Computed values

- D023 ZrAl3 (I4/mmm): revPBE cell volume per atom 17.7 Å³/atom; vs measured: volume = 17.26 Å³/atom (diffraction)